Calculated properties

* Sn3GeSi2N8 (space group Imm2): PET-OMAD-S (machine-learned potential) E_f -0.26 eV atom⁻¹
* Al₃InN₄ (space group Amm2, #38), Ima2 ordered phase: DFT-r2SCAN ρ_calc 4.495 g cm⁻³, average nearest-neighbor distance 1.917 angstrom, unit cell dimension a 3.193 angstrom, lattice constant b 6.420 angstrom, unit cell dimension c 9.076 angstrom
* ZrSSe, 2D sheet, biaxial in-plane strain ε = -1.5%: DFT-r2SCAN average nearest-neighbor distance 2.600 angstrom, distance between the outermost atomic planes 3.044 angstrom, minimum first-shell coordination distance d_min of Zr 2.555 angstrom, longest Zr bond length in the first coordination shell 2.689 angstrom
* Ti₂TaRu₃Ge₃ (space group Amm2, #38): RPBE (remark: doubtful: it includes the strain energy of another functional's geometry) E_f -0.50 eV atom⁻¹
* cubic CsHgCl₃ (space group Pm-3m, #221): PBE+D3(BJ) theoretical energy band gap 0.00 eV
* cubic HfO₂: GW (G0W0@PBE) theoretical energy band gap 5.44 eV [measured: HfO2 (phase not stated): band gap = 5.8 eV]
* BiSbTe3 (space group Cm): r²SCAN+D3(BJ) (remark: doubtful: it includes the strain energy of another functional's geometry) E_f -0.13 eV atom⁻¹
* Hf₃Co₃Ge₂Si (space group P-6, #174): MACE-MPA-0 (machine-learned potential) cell volume per atom 15.0 Å3/atom
* InVTe₃ (space group P3m1, #156), (0001)-plane biaxial strain: -1%: PBE+D3(BJ) theoretical energy band gap 0.00 eV
* TiP (space group Fm-3m), started as C2/m: DFT-PBEsol (remark: doubtful) total energy with respect to the P63/mmc structure -43.53 meV atom⁻¹
* hexagonal ZnTe (space group P6₃mc, #186): revPBE cell volume per atom 30.2 Å3/atom [measured: volume = 27.59 Å³/atom (diffraction)]
* Pt₂Co₃Si₁₀ (space group R-3m, #166): PET-OMat-S (machine-learned potential) E_f -0.44 eV atom⁻¹
* CdZnS₂ (space group Ima2, #46), (100)-plane biaxial strain: -3%: DFT-PBE orientationally averaged effective hole mass (harmonic average) 0.380 m_0, energy relative to the unstrained structure 14.24 meV atom⁻¹, mean in-plane normal stress in the tension-positive convention -3.132 GPa
* PtCrO₂ (space group C2/m, #12), -1.5% [001] uniaxial strain: DFT-PBE cell volume per atom 11.3 Å3/atom
* Ni2In3 (space group P-3m1), +2% biaxial strain in the (0001) plane: DFT-PBE unit cell dimension a 4.520 angstrom, unit cell dimension c 5.303 angstrom, ρ_calc 8.172 g cm⁻³, average nearest-neighbor distance 2.641 angstrom, minimum first-shell coordination distance d_min of Ni 2.623 angstrom, longest Ni bond length in the first coordination shell 3.000 angstrom [measured: unstrained Ni2In3 (P-3m1): a = 4.387, c = 5.295 Å (diffraction)]
* CrPb₂O₅ (space group C2/m, #12), +1.6% [100] uniaxial strain: DFT-r2SCAN energy relative to the unstrained structure 0.894 meV atom⁻¹, uniaxial stress (tension positive) 1.103 GPa